DFT results

compound  symmetry  case  functional  calculated band gap E_g [eV]  lab value
K4CdP2  R-3m  -  WC  0.78  -
Mo2Se3Te  P3m1  uniaxial strain ∥ [11-20]: +1%, transverse dimensions constant  TASK  0.77  Mo2Se3Te (alloy, P63/mmc): optical gap 1.42 eV (1 layer, photoluminescence peak)
LiZrNbAu  Pmm2  -  DFT (LDA)  0.00  -
In2Ga3Sb2As3  Imm2  -  DFT-PBE  0.00  -
CdZnS2  P3m1  -  DFT-PBEsol  1.32  -
CsAgF3  I4/mcm  biaxial ε_∥ = +0.8%, (001) plane  vdW-DF-cx  0.00  -
antiperovskite Na3OI  -  biaxial ε_∥ = +2.4%, (001) plane  GW (G0W0 from PBE)  3.02  -
FeNi3  P4/mmm  -  DFT-PBE  0.00  -
Nb2ZrO6  Immm  biaxial ε_∥ = -1.5%, (001) plane  DFT-PBE  0.00  -
cubic BaZrO3  -  [110] axis strained uniaxially by -0.8%  HSE06@PBE  5.00  unstrained BaZrO3 (cubic perovskite, Pm-3m): band gap 4.74 eV (UV-visible transmittance)
Al2PAs  R3m  -  GW (G0W0 from PBE)  2.05  -
příbramite (CuSbSe2)  Pnma  biaxial ε_∥ = -1.5%, (001) plane  DFT-HSE06  1.21  unstrained CuSbSe2 (Pnma): band gap 1.04 eV (powder, diffuse reflectance)